Simulation summary

## rhombohedral BaTiO3 (space group R3m), at 10 GPa
vdW-DF2 results
remark: doubtful: the cell's symmetry or starting geometry may have kept it from a lower structure
volume per atom: 13 Å³/atom
expt.: BaTiO3 (R3m) at ambient pressure: volume 12.83 Å³/atom (diffraction)

## trigonal Mg2EuAs2 (space group P-3m1, #164), -1.5% biaxial strain in the (0001) plane, other dimensions held
DFT-HSE06 results
magnetization M: 1.4 μB per atom

## L12 TiRh3, -3% uniaxial strain along [111]
LDA (VWN) results
N(E) within ~0.2 eV of E_F: 0.920 states/eV per atom
average v_F: 4.080 10⁵ m/s

## Li2ScO6Cl (space group R-3)
MACE-MPA-0 (machine-learned potential) results
remark: without LO-TO splitting
maximum zone-center phonon frequency (no LO-TO splitting): 613 cm⁻¹

## trigonal Cd3Zn3S5Se (space group P3m1, #156)
DFT-r2SCAN results
volume per atom: 23 Å³/atom

## LuAsO4 (space group I41/amd)
PET-OMAD-S (machine-learned potential) results
B_0: 118 GPa

## Ti2GeO (space group R3m)
DFT-PBEsol results
volume per atom: 12 Å³/atom

## La2AgAl7 (space group P-4m2)
PET-MAD-S 1.6 (machine-learned potential) results
min. optical phonon freq. at Γ (imag. as negative): 56.39 cm⁻¹

## tetragonal ordered ZnSe0.4Te0.6 (space group I-4m2, #119)
DFT-r2SCAN results
hole eff. mass (directional harmonic avg.): 0.250 mₑ

## hexagonal Y2Co2Te (space group P-6m2, #187)
MACE-MPA-0 (machine-learned potential) results
remark: without LO-TO splitting
maximum zone-center phonon frequency (no LO-TO splitting): 181 cm⁻¹

## La2CuSi (space group Pmmm)
MACE-MPA-0 (machine-learned potential) results
remark: doubtful: it relaxed to a cell whose proportions differ from the given one's by over 8%; without LO-TO splitting
maximum zone-center phonon frequency (no LO-TO splitting): 198 cm⁻¹

## tetragonal TaNbW4Mo2 (space group P-4m2, #115)
DFT-r2SCAN results
formation energy: -0.1 eV atom⁻¹